Simulation summary

C (space group Fd-3m), +3.6% biaxial strain in the (001) plane, other dimensions held / vdW-DF-cx / E_strain: 48.96 meV per atom / direction-averaged in-plane stress σ_ip (positive for tension): 36.88 GPa
w-BN (space group P63mc), +3% uniaxial strain along [0001] / non-SCC DFTB (tight binding) / hole eff. mass (directional harmonic avg.): 0.601 m0 / E_strain: 10.81 meV per atom / uniaxial tensile stress (negative in compression): 16.91 GPa
ZnSiO3 (space group C2/m) / PW91 (remark: doubtful) / hole eff. mass (directional harmonic avg.): 2.063 m0
ordered Sn0.75Ge0.25Se2 (space group P2/m) / PBE+D3(BJ) / average volume per atom: 24.7 Å^3/atom
MgLi2 (space group Fd-3m) / r2SCAN / ΔE_f: 0.00 eV atom⁻¹
Cd6SSe5 (space group P3m1) / PBE / lattice parameter along the a axis: 4.343 Å / length of lattice vector c: 21.27 Å / density: 5.265 g/cm^3 / mean nearest-neighbour distance: 2.646 Å
L12 Fe3Ga (space group Pm-3m), spins alternating (111) planes / PBE / mean density of states in a window of roughly ±0.4 eV centred on E_F: 1.123 states/eV per atom / largest local spin magnetic moment μ_spin: 1.822 μB / energy difference E − E(FM start): 203.9 meV per Fe atom; vs experiment: Fe3Ga (Fm-3m): ordered moment 2.18 μB (for Fe, 298 K, site D)
Ti (space group Fm-3m) / revPBE / K_0: 103 GPa; vs experiment: Ti (α, P63/mmc): bulk modulus 108.4 GPa
ordered MoS0.5Se1.5, two-dimensional crystal, +0.75% biaxial strain in its plane / r2SCAN / CBM effective mass: 0.47 m0
intermetallic Zr2PtNiSn2 (space group R3m), +3% uniaxial strain along [1-100] / GW (G0W0@PBE) / calculated lowest direct band-gap energy E_dir: 1.199 eV
PbSnO3 (space group Cmcm) / r2SCAN+rVV10 / K_0: 106 GPa
calcium lanthanum iron oxide (CaLa2FeO6) (space group R-3), +0.5% uniaxial strain along [0001] / PET-OMat-S (machine-learned potential) / E_strain: 0.163 meV per atom / uniaxial tensile stress (negative in compression): 0.759 GPa
TiO2 (space group P42/nmc), at 10 GPa / SCAN (remark: doubtful: it includes the strain energy of another functional's geometry) / relative enthalpy ΔH vs. the P21/c polymorph: 91.67 meV per atom
Pb2CGe (space group R3m) / PET-OMat-S (machine-learned potential) / elastic constant C44: 19.00 GPa
AlB2P2As (space group I-4m2) / PET-OMAD-S (machine-learned potential) / K_0: 121 GPa
Zn2Si2S3Te3 (space group C2/m), +1.5% shear strain between [001] and [010] / PBE / mean density of states in a window of roughly ±0.2 eV centred on E_F: 0.284 states/eV per atom / E_strain: 0.289 meV per atom / shearing stress (τ): 0.249 GPa
AlB2-type TaB2 (space group P6/mmm) / SevenNet-l3i5 (machine-learned potential) / average volume per atom: 9.3 Å^3/atom; vs experiment: volume 8.81 Å³/atom (diffraction)
In2BSb3 (space group Imm2), +2.4% uniaxial strain along [001] / PBEsol / mean density of states in a window of roughly ±0.2 eV centred on E_F: 0.088 states/eV per atom / E_strain: 3.032 meV per atom / uniaxial tensile stress (negative in compression): 1.453 GPa
strontium niobium oxide (SrNbO3) (space group P4/mbm) / SevenNet-l3i5 (machine-learned potential) / ΔE_f: -2.76 eV atom⁻¹
CaCo2O4 (space group Cmcm) / r2SCAN / ΔE_f: -1.82 eV atom⁻¹
TeSe2 (space group P4_32_12), +2% biaxial strain in the (110) plane / PBE / calculated VBM–CBM gap: 0.59 eV
H4PF (space group P6_3mc) / PBE0 / calculated lowest direct band-gap energy E_dir: 7.070 eV
intermetallic Nb3Mo3CoAg (space group R3) / PBEsol (remark: doubtful: it includes the strain energy of another functional's geometry) / ΔE_f: 0.16 eV atom⁻¹
Pb3SSe2 (space group Immm) / LDA / K_0: 61 GPa
OsSbS (space group P2_1/c), +4.5% uniaxial strain along [100] / PBEsol / lattice parameter along the a axis: 6.491 Å / lattice parameter b: 6.075 Å / length of lattice vector c: 6.230 Å / density: 10.12 g/cm^3 / mean nearest-neighbour distance: 2.448 Å / minimum first-shell distance around Os: 2.353 Å; vs experiment: unstrained OsSbS (arsenopyrite type, P21/c): density 10.35 g/cm³ (298 K, X-ray density)
strontium iron zirconium oxide (SrFe2ZrO6) (space group Imm2), +0.5% biaxial strain in the (001) plane / PBEsol / longest Fe bond length in the first coordination shell: 2.085 Å / relative change in the (001) interplanar spacing: -0.378 %
wurtzite HgTe (space group P63mc), started as Cmc21 / optB88-vdW / θ_D^el: 116.0 K; vs experiment: HgTe (sphalerite, F-43m): Debye temperature 144 K (0 K)
sodium mercury oxide (Na2HgO2) (space group I4/mmm), +2.4% biaxial strain in the (001) plane, other dimensions held / PW91 / CBM effective mass: 0.56 m0
Li3La (space group P4/mmm) / PET-OMat-S (machine-learned potential) / average volume per atom: 27.0 Å^3/atom
zirconium oxide (Zr8O13) (space group R-3) / AM05 (remark: doubtful: it includes the strain energy of another functional's geometry) / ΔE_f: -3.08 eV atom⁻¹
Na2KVF6 (space group Fm-3m) / r2SCAN / mean density of states in a window of roughly ±0.2 eV centred on E_F: 0.754 states/eV per atom / degree of spin polarisation around E_F: 100 % / largest local spin magnetic moment μ_spin: 1.834 μB
rutile CoF2, -1.6% biaxial strain in the (001) plane / HSE03 / largest local spin magnetic moment μ_spin: 2.784 μB; vs experiment: unstrained CoF2 (rutile, P42/mnm): ordered moment 2.57 μB (powder, for Co, neutron diffraction)